Compound, Space group, Case, experimental value, Theory, Remark, Calculated band gap [eV]
Ag₂BiNbO₆, "R3, no. 146", -, -, HSE06, -, 1.08
TlAg2PS4, I-42m, -, -, HSE06, -, 2.49
CoMnO3, R-3, -, -, r2SCAN+rVV10, -, 0.59
(PO₂I₂)(P₂I₅), "P1, no. 1", -, -, optB86b-vdW, -, 1.18
Sr₂CaNbN₃, "Cmcm, no. 63", -, -, HSE06, -, 1.56
KCr(CO3)2, R-3, -, -, r²SCAN, -, 2.90
CuBS2, Pna21, -, "CuBS2 (I-42d): band gap = 3.61 eV (powder, UV-Vis diffuse reflectance)", HSEsol, -, 3.30
Li₃CuO₂, "Ibam, no. 72", -, -, DD-r2SCANH with spin-orbit coupling, -, 4.08
quadruple perovskite SrCu₃Fe₄O₁₂, -, -, -, r2SCAN+U, -, 0.00
NaInS₂, "R3̄m, no. 166", -, band gap = 2.3 eV, DD-RSH-CAM with spin-orbit coupling, -, 3.45
AgRhP₂Se₆, "P3̄1c, no. 163", start: r²SCAN, -, GW (G0W0 from r2SCAN), -, 1.39
KSbO₂, "C2/c, no. 15", -, -, HSE06, -, 2.82
PbHfF₆, "Fm3̄m, no. 225", -, -, HSE06, -, 7.08
KGeBr₃, "Cmc2₁, no. 36", -, -, r2SCAN+rVV10, -, 2.47
chalcopyrite LiGaSe₂, -, -, "band gap = 3.4 eV (powder, optical band gap)", HSE06, -, 3.24
RbSmO₂, "R3̄m, no. 166", -, -, HSE06, 4f levels left out, 4.94
Cs₂LiGaP₂, "Ibam, no. 72", -, -, HSE06, -, 2.03
CuAuBr₄, "P1̄, no. 2", -, -, HSE06, -, 1.22
WMoNi₆, "P4/mmm, no. 123", -, -, r²SCAN, -, 0.00
ZrMnAl, "Amm2, no. 38", -, -, r²SCAN, -, 0.00
Mg₇Ag, "Im3̄m, no. 229", -, -, r²SCAN, -, 0.00
SrSiOS₂, "Cm, no. 8", -, -, HSE06, -, 5.00
TaON, "R3̄m, no. 166", -, TaON (P21/c): band gap = 2.5 eV (approximate value), HSE06, -, 2.29
CaBe₂P₂, "P3̄m1, no. 164", -, -, HSE06, -, 1.37